DFT results

Q: What does DFT (PBE) give for BaFe$_2$S$_3$ (110) in Cmcm, #63 (6.8 Å film) (remark: doubtful)?
A: The workfunction is 3.42 eV.

Q: What does DFT (PBE) give for NiCoO$_2$ (11$\bar{2}$0) in R$\bar{3}$m, #166 (8.3 Å film)?
A: The workfunction is 4.34 eV.

Q: What does DFT (PBEsol) give for the (001) surface of MnP-type IrSi in Pnma (12.5 Å film)?
A: The workfunction is 4.87 eV.
In experiments on IrSi (Pnma), the work function is 5.08 eV (photoemission in UHV).

Q: What does DFT (PBE) give for AuInSn (110) in I4mm, #107 (7.0 Å film)?
A: The workfunction is 4.20 eV.

Task: estimate the DFT (PBE) result for Cs$_2$GeI$_6$ (111) in Fm$\bar{3}$m, #225 (19.6 Å film).
Answer: workfunction 5.42 eV

Task: estimate the DFT (PBE) result for half-Heusler LuAuSn (110) (9.4 Å film).
Answer: workfunction 3.94 eV

Q: What does DFT (PBE) give for Au$_3$AgIn (11$\bar{2}$0) in P3m1, #156 (9.2 Å film)?
A: The workfunction is 4.61 eV.

Q: What does DFT (PBE) give for the (001) surface of B20 CoSi in P213 (8.9 Å film)?
A: The workfunction is 4.52 eV.
In experiments on CoSi (P213), the work function is 4.87 eV (polycrystal).

Task: estimate the PBEsol+D3(BJ) result for S (11$\bar{2}$0) in Pm$\bar{3}$m, #221 (16.0 Å film).
Answer: workfunction 5.10 eV
Experiment gives S (Fddd) a work function of 5.4 eV.

Task: estimate the DFT (PBE) result for Zr$_2$CSn MAX phase (11$\bar{2}$0) in P6$_3$/mmc, #194 (5.1 Å film).
Answer: workfunction 3.29 eV

Q: What does DFT (PBEsol) give for rock salt InN (001) (7.0 Å film)?
A: The workfunction is 4.32 eV.

Q: What does DFT-LDA give for a (100) film of WIr (about 11 Å thick, with Rh for the outermost Ir)?
A: The workfunction is 5.15 eV.

Task: estimate the DFT (PBE) result for a (010) film of Ca$_2$AgSi (about 8 Å thick (on the ordered crystal's own axes), with Cd for the outermost Ag).
Answer: workfunction 2.92 eV

Q: What does DFT-LDA give for MgAl$_4$ (010) in P$\bar{1}$, #2 (9.4 Å film)?
A: The workfunction is 3.97 eV.

Q: What does DFT (PBE) give for a sheet of ordered NbSe$_{0.5}$Te$_{1.5}$?
A: The workfunction is 5.10 eV.

Q: What does DFT (PBEsol) give for WMo$_2$ (110) in I4/mmm, #139 (6.6 Å film)?
A: The workfunction is 4.80 eV.

Q: What does DFT (PBE) give for the (001) surface of SrSi2 in P4132 (8.2 Å film)?
A: The workfunction is 3.58 eV.

Task: estimate the DFT-LDA result for δ′-NbN (10$\bar{1}$0) in P6$_3$/mmc, #194 (5.2 Å film).
Answer: workfunction 3.28 eV
Measurements on NbN (phase not stated) find a work function of 3.92 eV.

Task: estimate the DFT (PBEsol) result for NiPt (10$\bar{1}$0) in R$\bar{3}$m, #166 (4.6 Å film).
Answer: workfunction 5.29 eV

Q: What does DFT (PBE) give for body-centered tetragonal In (101) (11.1 Å film)?
A: The workfunction is 3.72 eV.
In the lab, In (I4/mmm) shows a work function of 4.1 eV (approximate).

Q: What does DFT (PBEsol) give for the (11-20) surface of CoNi in P-6m2 (8.6 Å film)?
A: The workfunction is 4.59 eV.

Task: estimate the DFT (PBEsol) result for orthorhombic PdSi (100) (8.3 Å film).
Answer: workfunction 4.89 eV

Task: estimate the revPBE result for ordered Hf$_{0.5}$Zr$_{0.5}$Si (100) in P2$_1$/m, #11 (10.6 Å film).
Answer: workfunction 3.52 eV

Task: estimate the r²SCAN+rVV10 result for Ta$_2$NbSi$_6$ (001) in C222, #21 (6.6 Å film).
Answer: workfunction 4.27 eV

Q: What does r2SCAN meta-GGA give for InSn (10$\bar{1}$0) in P6$_3$/mmc, #194 (4.0 Å film)?
A: The workfunction is 4.20 eV.

Q: What does r2SCAN meta-GGA give for ordered Ga$_{0.5}$Al$_{0.5}$ (100) in C2/m, #12 (9.5 Å film)?
A: The workfunction is 4.10 eV.

Task: estimate the DFT-LDA result for AlVC$_2$ (10$\bar{1}$0) in P6$_3$mc, #186 (14.3 Å film) (remark: doubtful).
Answer: workfunction 5.41 eV

Q: What does DFT-LDA give for the (101) surface of Ni2B in I4/mcm (8.1 Å film)?
A: The workfunction is 4.87 eV.

Q: What does DFT (PBEsol) give for NbW$_2$Mo$_3$ (100) in C2/m, #12 (9.5 Å film)?
A: The workfunction is 4.19 eV.

Q: What does PW91 give for WC-type MoP (11$\bar{2}$0) (8.1 Å film)?
A: The workfunction is 4.60 eV.

Q: What does DFT (PBEsol) give for NbMoB$_4$ (11$\bar{2}$0) in P6/mmm, #191 (9.2 Å film)?
A: The workfunction is 5.12 eV.

Task: estimate the DFT (PBEsol) result for the (010) surface of TiMo2 in P21/m (11.0 Å film).
Answer: workfunction 4.56 eV